Benchmark for Ba(IO3)2·H2O (P-1)

### Volume
| source | value | notes |
|---|---|---|
| r²SCAN+rVV10 | 14.49 Å³/atom | calculated |
| r2SCAN | 14.98 Å³/atom | calculated |
| measured | 14.71 Å³/atom | diffraction |